Volume: theory against experiment

Rb2Cr2O7 (C2/c)
- calculated, LDA: 16.06 Å³/atom
- calculated, PET-OMat-S (machine-learned potential): 19.37 Å³/atom
- calculated, r2SCAN: 17.76 Å³/atom
- lab: 17.69 Å³/atom (diffraction)

β-Ti3Au (Pm-3n)
- calculated, LDA: 15.56 Å³/atom
- calculated, r2SCAN: 16.46 Å³/atom
- calculated, HSE06: 16.36 Å³/atom
- lab: 16.54 Å³/atom (diffraction)

SrSi2 (I41/amd)
- calculated, MACE-MPA-0 (machine-learned potential): 22.7 Å³/atom
- calculated, LDA: 21.52 Å³/atom
- calculated, SevenNet-l3i5 (machine-learned potential): 22.9 Å³/atom
- lab: 22.63 Å³/atom (diffraction)

CsPO2F2 (Pnma)
- calculated, PBE0: 20.76 Å³/atom
- calculated, r²SCAN0: 18.98 Å³/atom
- calculated, r2SCAN: 19.12 Å³/atom
- lab: 19.26 Å³/atom (diffraction)

C8H10O4 (P-1)
- calculated, r²SCAN+rVV10: 8.54 Å³/atom
- lab: 9.17 Å³/atom (173 K, diffraction)

Ni(IO3)2·4H2O (P21/c)
- calculated, r²SCAN+rVV10: 10.19 Å³/atom
- lab: 10.75 Å³/atom (diffraction)

alpha-glycine (C2H5O2N)
- calculated, r²SCAN+D4: 7.41 Å³/atom
- lab: 7.55 Å³/atom (81 K, diffraction)
- lab: 7.72 Å³/atom (288 K, diffraction)

L12-ordered CuAu3
- calculated, PBEsol: 15.69 Å³/atom
- calculated, PBE: 16.68 Å³/atom
- calculated, LDA: 15.35 Å³/atom
- lab: 17.07 Å³/atom (diffraction)